tetragonal CuBa4LiC2O10 (#121), -0.75% uniaxial strain along [100]; PBEsol; strain energy: 0.300 meV/atom; uniaxial stress (tension positive): -0.940 GPa
tetragonal PtGdLiGe2 (#119); r²SCAN; lowest ω_opt(Γ) (< 0 if imaginary): 83.69 cm-1
Sc2Mn2Ni3Rh (Fmmm); r²SCAN (remark: without LO-TO splitting); highest phonon wavenumber at q = 0 (without LO–TO splitting): 289 cm-1
orthorhombic BaSeBr (#71), -4.5% uniaxial strain along [010], other dimensions held; r²SCAN; theoretical VBM–CBM gap: 1.70 eV
monoclinic InSc3Sr2O8 (#8); r²SCAN (remark: without LO-TO splitting); highest phonon wavenumber at q = 0 (without LO–TO splitting): 661 cm-1
CsRbCd2P2 (P-3m1), on the lattice of CsKCd2P2; TM; theoretical minimum vertical band gap: 0.581 eV
hexagonal NiCaSi2 (#194); PBEsol; DOS near E_F (about ±0.2 eV): 0.322 states/eV per atom; VRH shear modulus G: 56.26 GPa; Hill-averaged Young's modulus: 139.5 GPa; elastic stiffness constant C11: 210.3 GPa; elastic stiffness constant C12: 98.03 GPa; elastic stiffness constant C13: 39.07 GPa
tetragonal PdPt2Ir (#123); PET-OMat-S (machine-learned potential) (remark: without LO-TO splitting); highest phonon wavenumber at q = 0 (without LO–TO splitting): 189 cm-1
monoclinic Ga2CdSe2Te2 (#5); r²SCANh; theoretical VBM–CBM gap: 2.05 eV
CaZnGa3 (I-4m2); AM05; theoretical VBM–CBM gap: 0.00 eV
triclinic Bi4MgO8 (#2), -1% biaxial strain in the (001) plane; PET-OMAD-S+D3(BJ) (machine-learned potential); strain energy: 1.676 meV/atom; mean in-plane stress (negative in compression): -1.883 GPa
MoWGe4 (Cmmm); vdW-DF3-opt1; DOS near E_F (about ±0.2 eV): 0.291 states/eV per atom
rhombohedral SrBaTe2O6 (#148); PBEsol; static dielectric constant: 11.7
trigonal Sn3Ag2 (#164); r²SCAN (remark: without LO-TO splitting); highest phonon wavenumber at q = 0 (without LO–TO splitting): 128 cm-1
Cs2CoS2F (P-3m1), +1.5% uniaxial strain along [0001]; SOGGA11; V/N: 25.2 Å3/atom
monoclinic Cu2Pd (#12), at 2 GPa; EAM (force field); V/N: 12.8 Å3/atom
orthorhombic AlCo5 (#65); MACE-MPA-0 (machine-learned potential); enthalpy of formation: -0.14 eV per atom
rhombohedral RaAsH (#160); r²SCAN; V/N: 28.8 Å3/atom
monoclinic Cd2BeTe3 (#9); PBEsol; V/N: 29.4 Å3/atom
tetragonal In5CoLa (#123); HSE06; theoretical VBM–CBM gap: 0.00 eV
NiAs-type MgO (#194); PET-MAD-S 1.6 (machine-learned potential); V/N: 9.4 Å3/atom [measured: MgO (Fm-3m): volume = 9.34 Å³/atom (diffraction)]
orthorhombic InZn2 (#63); r²SCAN; theoretical VBM–CBM gap: 0.00 eV
tetragonal SnZnRb2Te4 (#121); LDA; elastic stiffness constant C13: 11.24 GPa; elastic stiffness constant C33: 55.55 GPa; elastic stiffness constant C44: 11.11 GPa; polycrystalline Poisson's ratio ν (Hill average): 0.263; isotropic aggregate V_P: 2.700 km/s; v_t (polycrystal): 1.531 km/s
tetragonal Ni2TiZrGe4 (#99), at 5 GPa; r²SCAN+rVV10; DOS near E_F (about ±0.2 eV): 0.641 states/eV per atom